Computed values

We ran PET-MAD-S 1.6+D3(BJ) (machine-learned potential) on tetragonal PbTiO3 (space group P4mm) and found that its shear modulus (Hill average) is 49.17 GPa, its Young's modulus (Hill average) is 123.0 GPa, its elastic constant C11 is 238.5 GPa, its elastic constant C12 is 104.3 GPa, its elastic constant C13 is 69.95 GPa and its elastic constant C33 is 54.31 GPa. Measurements on it find a Young's modulus of 81 GPa (298 K), a C11 of 235 GPa (perovskite, 300 K, Brillouin scattering), a C12 of 90 GPa (tetragonal), a C13 of 77 GPa (single crystal, Brillouin scattering) and a C33 of 105 GPa (single crystal, Brillouin scattering).